Computed values

crystal & symmetry & system & method & remark & atomic volume [Å³/atom] & observed \\
\hline
Ta2W6NbMo & Amm2 & - & r2SCAN+rVV10 & - & 16.3 & - \\
IrPdNi4Ge4Si2 & I4mm & - & PBEsol & - & 13.6 & - \\
Zr2TiWSi4 & Pm & - & PBEsol & - & 15.7 & - \\
Ti2CoN2 & I4/mmm & - & r2SCAN & - & 10.0 & - \\
WCrSi3C5 & P3m1 & - & PBEsol & - & 10.9 & - \\
MgGeO2 & I4mm & - & rev-vdW-DF2 & - & 15.0 & - \\
In2Sn & Fm-3m & - & PET-OMat-S (machine-learned potential) & - & 32.1 & - \\
Fe4Pt3Pd & Pmmm & - & EAM (force field) & - & 12.9 & - \\
ordered Hf1.5Zr0.5CS & P3m1 & - & r2SCAN & - & 15.0 & - \\
Ga4AlSb5 & Cm & +1.5% uniaxial strain along [0001] & PET-MAD-S 1.6 (machine-learned potential) & - & 29.3 & - \\
Ni3AgSb2Bi & Cm & -0.75% strain applied along the [001] axis & r2SCAN & - & 18.2 & - \\
monoclinic NiWO4 & - & under an applied pressure of 8 GPa & PET-OMat-S (machine-learned potential) & - & 10.7 & NiWO4 (P2/c) at ambient pressure: volume = 10.65 Å³/atom (diffraction) \\
CsNa2P & R3m & - & PET-MAD-S 1.6 (machine-learned potential) & - & 34.7 & - \\
ZrCu2Pb & P63/mmc & - & LAK & - & 18.6 & - \\
Pd3Ni3Ag2AuSn6 & R3 & (10-10)-plane biaxial strain: -1% & PBEsol & - & 17.6 & - \\
C15 ZrFe2 & Fd-3m & - & r2SCAN & - & 14.8 & volume = 14.83 Å³/atom (diffraction) \\
Au2CuSn & R3m & - & SevenNet-0 (machine-learned potential) & - & 19.7 & - \\
Ga2Se2Te & I41md & (100)-plane biaxial strain: -1% & PBEsol & - & 27.9 & unstrained Ga2Se2Te (I41md): volume = 28.26 Å³/atom (diffraction) \\
C5H4N2Se2 & P21/m & (010)-plane biaxial strain: +1% & r2SCAN+D3(BJ) & - & 12.0 & - \\
Pt2Li3 & I4/mmm & - & MACE-MPA-0 (machine-learned potential) & doubtful: it relaxed to a cell whose proportions differ from the given one's by over 8% & 14.4 & - \\
CuPN2 & I-42d & +2.4% biaxial strain in the (001) plane & PBEsol & - & 9.8 & - \\
VNi5As & P4/mmm & - & PBEsol & - & 11.8 & - \\
Mn5Co & Cmmm & - & PET-OMat-S (machine-learned potential) & - & 11.2 & - \\
ordered Sb2S1.5Te1.5 & Cm & - & r2SCAN+rVV10 & - & 29.0 & - \\
NiCu5 & P-3m1 & - & MACE-MPA-0 (machine-learned potential) & - & 11.8 & - \\
Cd3Hg3S2Te4 & P3m1 & - & PBEsol & - & 31.2 & - \\
ordered PbHf0.5Ti0.5O3 & Fm-3m & - & LDA & - & 12.7 & - \\
TaSiC2 & R3m & - & LDA & - & 12.3 & - \\
Mn3Pt4Ni4 & Immm & - & SevenNet-l3i5 (machine-learned potential) & not the ground state; doubtful: it relaxed to a cell whose proportions differ from the given one's by over 8% & 13.4 & - \\
CoNiAlSi2 & Cm & - & r2SCAN & - & 12.3 & - \\
CrP & Cmcm & - & PBEsol & - & 11.5 & CrP (Pnma): volume = 12.47 Å³/atom (diffraction) \\
TaPt6Sn & P4/mmm & - & MACE-MPA-0 (machine-learned potential) & - & 16.3 & - \\